The (10-18) surface plane of Mg2ScS3 in P63/mmc was studied in r2SCAN+rVV10, where its specific surface energy equals 1.03 J/m^2. Within r2SCAN, MnFe2 in Fd-3m is found to have a net magnetization of 1.59 μB per atom. Within DD-r2SCANH with spin-orbit coupling, Cs3KHf2O6 in P21/m is found to have an energy by which the lowest direct gap exceeds the band gap with the DD-r2SCANH functional of 0.03 eV. Cu2ZnSiTe4 in I-4 (temperature: 600, bands: hse06, carriers: holes, doping: 19) was studied in perturbation theory (r2SCAN), where its optical dielectric constant (AMSET input) equals 11.0. Within r2SCAN, LiHf3N4 in Pm-3m is found to have a transparency bandwidth above the lowest plasmon energy of 0.75 eV, a hyperbolic window width ΔE of 0.00 eV, a CIELAB chroma of 28, a CIELAB L* of 34, an a* of -1 and a CIE b* of -28. CdHfN2 in P3m1 was studied in DD-r2SCANH with spin-orbit coupling, where its theoretical bandgap energy equals 2.19 eV. Within r2SCAN+U, Na2Cu3(SeO3)4 in P-1 is found to have a compression modulus of 20 GPa. Within r2SCAN, the (011) surface of GeO2 in Pbcn is found to have a specific surface energy of 1.38 J/m^2. Within r2SCAN+U, Cs2TlCu3O3 in I-4 is found to have a volume per atom of 23.2 Å³/atom. Ba3Se4 in C2/m was studied in r2SCAN+rVV10, where its volume per atom equals 35.5 Å³/atom. Within r2SCAN, the (010) surface plane of Zn2HfTiN4 in Pmn21 is found to have a valence band maximum below the vacuum level of 5.76 eV. Within r2SCAN, downeyite (SeO2) is found to have a net magnetization of 0.00 μB per atom. TiVO3 in R-3 was studied in r2SCAN+U with independent particles and r2SCAN+U's gap, where its variation of the optical absorption onset with polarisation equals 0.00 eV, its IPA optical dielectric constant equals 9.43, its α at λ = 589 nm equals 33.01 per μm and its theoretical maximum solar cell efficiency for a film 30 nm thick equals 17.7 %. HfNH in R-3m was studied in r2SCAN+rVV10, where its enthalpy of formation equals -1.30 eV atom⁻¹. Within Boltzmann equation in the hybrid HSE06, Li2VO2F in P-3m1 (temperature: 300) (remark: without scattering by spins) is found to have an average κ_L at 300 K (HSE06, BTE) of 6.32 W m-1 K-1, a LTC in the most thermally resistive direction at 300 K from the phonon Boltzmann equation at the HSE06 level of 3.07 W m-1 K-1 and a κ_L,max/κ_L,min at 300 K (HSE06, BTE) of 2.65. Within HSE06, Lu4C3 in I-43d is found to have a net magnetization of 0.00 μB per atom. ordered CdSe0.75S0.25 in P63mc was studied in r2SCAN, where its volumetric mass density equals 5.33 g/cm3, its energy relative to the most stable decomposition products equals 3 meV per atom and its atomisation energy per atom equals 2.63 eV atom⁻¹. The (001) surface plane of Cu3Al in I4/mmm was studied in PBEsol, where its specific surface energy equals 1.85 J/m^2. InGaTeSe in R3m was studied in HSE06+D3, where its enthalpy of formation equals -0.49 eV atom⁻¹. Ba6HfO8 in Fm-3m was studied in HSE06, where its theoretical direct band gap equals 3.81 eV and its theoretical SOC-corrected band gap equals 3.74 eV. Cu5NiGa2S8 in I-4m2 (wavelength: 555, thickness: 200) was studied in r2SCAN, where its a* equals 18, its CIE b* equals 1, its CIELAB chroma equals 18, its planar-surface α_s equals 58 % and its visible light transmission (VLT) at 200 nm film thickness equals 8 %. Within HSE06, Ga8Ge2As8H9Cl8F in P3m1 is found to have a theoretical direct band gap of 1.57 eV and a theoretical SOC-corrected band gap of 1.46 eV. Within r2SCAN+rVV10, TaWSi4 in P4/mmm is found to have a net magnetization of 0.00 μB per atom. body-centered cubic SF6 was studied in BSE on r2SCAN, where its F K-edge linear dichroism equals 0.00 Mb and its E_CBM − E_peak for the first F K-edge XANES peak (BSE) equals 6.0 eV. Hf27N26 in Fm-3m was studied in r2SCAN, where its compression modulus equals 275 GPa. The (10-10) surface plane of W5ReC6 in P-62m was studied in r2SCAN, where its specific surface energy equals 3.98 J/m^2. Within r2SCAN, CaB2C16 in Cmmm is found to have a net magnetization of 0.00 μB per atom. Within r2SCAN+rVV10, Zn3GeP2Se2 in Pm (remark: without scattering by electrons) is found to have a lattice contribution to the thermal conductivity along a at 300 K (Boltzmann transport, r2SCAN functional) of 13.09 W m-1 K-1, a κ_ph(300 K) parallel to b from the Peierls–Boltzmann equation at the r²SCAN level of 15.49 W m-1 K-1, a c-axis lattice thermal conductivity at 300 K from the Boltzmann transport equation with r2SCAN of 12.57 W m-1 K-1, a mean κ_lat at 300 K with no phonon–isotope scattering (r2SCAN phonon BTE) of 14.21 W m-1 K-1 and a lattice thermal conductivity along the most conductive direction at 300 K (BTE, r2SCAN) of 15.49 W m-1 K-1. Within r2SCAN+rVV10, AgAuHg in I4mm is found to have a volume per atom of 18.5 Å³/atom. Within HSE06+D3, of the electrons alone, at long wavelengths, cubic BAs in F-43m is found to have an optical birefringence of 0.000 and a refractive index (RI) of 2.970. Measurements on it find a refractive index of 3.29 (at 657 nm, Fabry-Perot interference). The (201) surface plane of ScTiH4 in P4/mmm was studied in r2SCAN, where its specific surface energy equals 1.38 J/m^2. Within r2SCAN+rVV10, CsLaIn4I8 in P1 is found to have a net magnetization of 0.00 μB per atom.